| compound | symmetry | system | theory | remark | result | lab value |
|---|---|---|---|---|---|---|
| Ge7Si3 | R3m | - | HSE | - | calculated E_gap 1.0 eV | - |
| ordered W0.25Mo0.75Te2 | P-6m2, no. 187 | - | r2SCAN+rVV10 | - | electron band mass 0.51 m0 | - |
| ordered CdS0.5Te0.5 | P-4m2, no. 115 | - | LDA | - | electron band mass 0.05 m0 | - |
| W2MoS5Se | - | sheet, +1% uniaxial strain along a shortest lattice vector | HSE06@PBE | doubtful | CBM depth below vacuum 3.7 eV | - |
| cubic CaZrO3 | Pm-3m, no. 221 | 2.5 GPa | GGA-PBEsol | doubtful | mass per unit volume 4.381 g cm⁻³ | CaZrO3 (perovskite type, Pnma) at ambient pressure: density = 4.621 g/cm³ (X-ray cell volume) |
| Ca2TiSiO6 | P4/mmm, no. 123 | P4/mmm-ordered, unlike-pair fraction 67% | GGA-PBE | doubtful: it includes the strain energy of another functional's geometry | relative energy vs. Fm-3m ordering 29.40 meV/atom | - |
| LaBiFe2O6 | R32, no. 155 | ↑↓↑↓ spin stacking of (0001) planes | GGA-PBEsol | - | maximum local spin moment 3.662 Bohr magnetons | - |
| SnTeO4 | Cmmm, no. 65 | - | GGA-PBE | - | ΔE_f -1.2 eV atom⁻¹ | - |
| ScNiZn2 | Fm-3m, no. 225 | - | GGA-PBEsol | - | lowest optical-branch frequency at the BZ center (negative for an imaginary mode) 145.9 1/cm | - |
| ordered Sn0.25Ge0.625Si0.125 | I-42m, no. 121 | +2% isotropic strain within the (001) plane | LDA | - | cell volume per atom 25 Å³/atom | - |
| HfSiC2 | P3m1, no. 156 | - | LDA | - | m_h* (harmonic average over directions) 0.917 m0 | - |
| wurtzite AlP | - | - | HSE | - | calculated E_gap 2.7 eV | AlP (zincblende, F-43m): band gap = 2.43 eV (300 K, indirect) |
| CoNi2Si6 | I4/mmm, no. 139 | under biaxial strain of +1% in the (110) plane, other dimensions fixed | SevenNet-l3i5 (machine-learned potential) | - | energy relative to the unstrained structure 2.696 meV/atom; avg. in-plane stress (+ = tension) 3.173 GPa | - |
| ordered Sc0.5In0.5N | R-3m, no. 166 | +1% isotropic strain within the (0001) plane | GGA-PBEsol | - | cell volume per atom 12 Å³/atom | - |
| Cd2MnSeTe2 | Imm2 | - | r²SCAN | - | magnetic moment per atom 0.8 μB per atom | - |
| NbSi3CGe3 | R3m, no. 160 | - | GFN1-xTB (tight binding) | - | cell volume per atom 19 Å³/atom | - |
| ordered W0.5Mo0.5Se2 | - | 2D sheet | GGA-PBE | doubtful: it includes the strain energy of another functional's geometry | ΔE_f -0.5 eV atom⁻¹ | - |
| ordered ZrS1.75Se0.25 | R3m, no. 160 | - | PET-MAD-S 1.6 (machine-learned potential) | - | elastic stiffness constant C44 26.43 GPa; isotropic Poisson ratio (VRH) 0.228; longitudinal sound velocity v_l (polycrystalline) 4.595 km s⁻¹; transverse wave speed c_T in a polycrystalline solid 2.728 km s⁻¹; Debye temperature derived from elastic moduli 310.5 K | - |
| LiIrAu | Imma | -3.6% uniaxial strain along [100] | PET-OMat-S (machine-learned potential) | - | energy relative to the unstrained structure 23.51 meV/atom; uniaxial stress σ (positive in tension) -12.45 GPa | - |
| beta-Si3N4 | - | 5 GPa | GFN1-xTB (tight binding) | - | calculated E_gap 5.0 eV | Si3N4 (amorphous) at ambient pressure: band gap = 5.0 eV (stoichiometric) |
| SiCO4 | C2 | - | GGA-PBE | - | lattice constant a 4.527 angstrom; lattice parameter b 7.718 angstrom; unit-cell parameter c 7.557 angstrom; mass per unit volume 2.620 g cm⁻³; average nearest-neighbour interatomic distance 1.447 angstrom; ∠(a, c) of the conventional cell 92.36 deg | - |
| ordered WS1.5Se0.5 | R3m, no. 160 | - | GFN1-xTB (tight binding) | - | calculated E_gap 1.5 eV | - |
| AlF3 | Pm-3m | +1% biaxial strain in the (001) plane | LDA | - | cell volume per atom 12 Å³/atom | unstrained AlF3 (R-3c): volume = 10.92 Å³/atom (diffraction) |
| rocksalt NbN | - | - | TPSS | - | N(E) within ~0.2 eV of E_F 0.476 states/eV per atom; mean magnitude of the group velocity on the Fermi surface 8.116 10⁵ m/s | - |